DFT results

compound & space group & case & measured & method & result \\
\hline
Sn$_2$ZrS$_4$Te$_2$ & P$\bar{3}$m1 & -2.25% [11$\bar{2}$0] uniaxial strain & - & r²SCAN+rVV10 & lattice constant a 3.791 Å; lattice constant c 18.91 Å; density 5.099 g/cm³; mean distance to the nearest neighbour 2.656 Å; shortest distance from S to its first shell of neighbours 2.583 Å; longest distance from S to its first shell of neighbours 2.629 Å \\
MAX-phase Mo$_2$GaC & - & - & a = 3.01, c = 13.18 Å (powder), density = 8.79 g/cm³ (theoretical density from lattice parameters) & DFT-r2SCAN & lattice constant a 3.062 Å; lattice constant c 13.07 Å; density 8.558 g/cm³; mean distance to the nearest neighbour 2.275 Å \\